## orthorhombic arsenic(III) fluoride in Pna21
LMBJ results
computed band gap E_g: 7.18 eV

## Ga4AlPSb4 in R3m
hybrid DFT (HSE06) results
computed band gap E_g: 0.00 eV

## tetragonal AsIn5Sb4 in I-4
hybrid DFT (HSE06) results
computed band gap E_g: 0.27 eV

## tetragonal GaN8Sc7 in I4/mmm, in the unit cell of Sc7InN8
DFT (PBEsol) results
remark: doubtful: the gap is so narrow that the bands may be crossed or inverted
computed band gap E_g: 0.12 eV

## monoclinic Ge4MgO9 in C2
hybrid DFT (HSE06) results
computed band gap E_g: 4.70 eV

## PdNiGeSi in Pmn21
SCAN results
computed band gap E_g: 0.00 eV

## tetragonal yttrium nickel borocarbide in I4/mmm, (100) plane strained biaxially by +1.2%
DFT-LDA results
computed band gap E_g: 0.00 eV
expt.: unstrained YNi2B2C (I4/mmm): band gap 0 eV (a metal, no gap)

## tetragonal AsO8VY2 in I-4m2
DFT (PBEsol) results
computed band gap E_g: 3.46 eV

## V2MoMn in F-43m
DFT (r2SCAN) results
computed band gap E_g: 0.00 eV

## tetragonal Cu3PdPt2 in P4/mmm
DFT (r2SCAN) results
computed band gap E_g: 0.00 eV

## rhombohedral niobium monophosphide in R3m
hybrid DFT (HSE06) results
computed band gap E_g: 0.00 eV
expt.: NbP (non-centrosymmetric tetragonal, I41md): band gap 0 eV (metallic, no gap)

## monoclinic Cd2MgTe4Zn in Cm
hybrid DFT (HSE06) results
computed band gap E_g: 1.93 eV

## α-PbO2-type titania
DD-RSH-CAM results
computed band gap E_g: 5.09 eV
expt.: TiO2 (Pbcn): band gap 3.18 eV (powder, nanostructure, valence-loss EELS and UV-VIS diffuse reflectance)

## orthorhombic H4PdSr in Immm
GW (G0W0 from PBEsol) results
computed band gap E_g: 2.76 eV

## rhombohedral Ba2STe in R3m
DFT (r2SCAN) results
computed band gap E_g: 2.02 eV

## CaTi2O4-type magnesium aluminum oxide
hybrid DFT (HSE06) results
computed band gap E_g: 7.13 eV

## tetragonal Cl4CuSr in I4/mcm
hybrid DFT (HSE06) results
remark: not the ground state
computed band gap E_g: 2.39 eV

## orthorhombic nickel monoaluminide in Imma
hybrid DFT (HSE06) results
computed band gap E_g: 0.00 eV
expt.: NiAl (CsCl structure, Pm-3m): band gap 0 eV (metallic, no gap)

## cubic Co4GaHf3 in Im-3m
DFT (PBEsol) results
computed band gap E_g: 0.00 eV

## In3Ga2P3Sb2 in R3m
MS-PBEl results
computed band gap E_g: 0.00 eV

## monoclinic CdHg2MgSeTe3 in Cm
hybrid DFT (HSE06) results
computed band gap E_g: 0.86 eV

## KZn4P3 in R-3m
hybrid DFT (HSE06) results
computed band gap E_g: 1.09 eV

## La2S2BrI in Pmm2
DSH+SOC results
computed band gap E_g: 4.81 eV

## rhombohedral magnesium carbodiimide in R-3m
DD-RSH-CAM results
computed band gap E_g: 6.56 eV